First-principles data

ZnAs2Te in R3m by HSE06+D3 -> lattice constant a 3.988 Å, lattice constant c 21.45 Å, density 5.780 g/cm³, mean distance to the nearest neighbour 2.523 Å, shortest distance from As to its first shell of neighbours 2.459 Å, longest distance from As to its first shell of neighbours 2.580 Å
La2ZrN2Se2 in I4/mmm by PBEsol -> volume 20 Å³ per atom
KAuCdS2 in P2/c by PBEsol -> hole mass (harmonic mean over directions) 0.897 m_e, shear modulus (Hill average) 9.35 GPa, Young's modulus (Hill average) 24.83 GPa, Poisson's ratio (Hill average) 0.328, longitudinal speed of sound in a polycrystal 2.594 km/s
LuNi2 Laves phase in Fd-3m by optPBE-vdW -> volume 15 Å³ per atom [experiment: volume 14.69 Å³/atom (diffraction)]
HfIrIn5 in P4/mmm by PET-OMat-S (machine-learned potential) -> volume 22 Å³ per atom
Li2ZnBr2I2 in P1, ε_[010] = +1%, uniaxial by PBEsol -> hole mass (harmonic mean over directions) 0.999 m_e, energy relative to the unstrained cell 0.091 meV/atom, uniaxial stress, positive in tension 0.098 GPa
Mo2NiPt in Pmm2, pressurized to 2 GPa by HSE03+SOC -> density of states within about 0.2 eV of the Fermi level 0.571 states/eV per atom, mean Fermi velocity 4.450 10⁵ m/s
Fe4O5 in Cmcm by HSE12s (remark: not the ground state) -> net magnetic moment 2.0 μB per atom
PbCrF6 in I4/m by r²SCAN -> volume 18 Å³ per atom
Cu4Ga2N in I4_1/amd by PBEsol -> formation energy 0.2 eV per atom
Se2F in C2/m by SevenNet-l3i5+D3(BJ) (machine-learned potential) (remark: without LO-TO splitting) -> highest zone-center phonon frequency 317 cm⁻¹
InAl3As4 in P2/c by HSE06 -> calculated band gap 0.0 eV
WRuCoAl in Pmmm by HSE06 -> density of states within about 0.2 eV of the Fermi level 0.211 states/eV per atom, spin polarisation near the Fermi level 42.98 %, shear modulus (Hill average) 131.9 GPa, Young's modulus (Hill average) 334.3 GPa, largest spin moment on one atom 1.781 μB, Poisson's ratio (Hill average) 0.268
OsSn2 in I4/mcm, +3% uniaxial strain along [100] by PBEsol (remark: doubtful: the cell's symmetry or starting geometry may have kept it from a lower structure) -> density of states within about 0.2 eV of the Fermi level 0.875 states/eV per atom, energy relative to the unstrained cell 9.814 meV/atom, uniaxial stress, positive in tension 5.113 GPa
ScNb2O6 in P2_1, ε_[100] = +1%, uniaxial by PBEsol+DMFT -> largest lasting moment of a d shell in the paramagnet 0.215 μB, largest instantaneous moment of a d shell 1.413 μB, mass enhancement of the quasiparticles 1.276
Zn2InAs2 in I4/mmm by r²SCAN+SOC -> density of states within about 0.2 eV of the Fermi level 0.317 states/eV per atom